Calculated properties

wurtzite GaN was studied in DFT (LDA) (remark: without LO-TO splitting), where its highest zone-center phonon equals 698 cm-1. In experiments on it, the highest zone-centre phonon is 692 cm⁻¹ (300 K, inelastic x-ray scattering).

ZrMoS4 (zirconium molybdenum sulfide) in P-6m2 was studied in GFN1-xTB (tight binding) (remark: doubtful: it relaxed to a cell whose proportions differ from the given one's by over 8%; without LO-TO splitting), where its highest zone-center phonon equals 364 cm-1.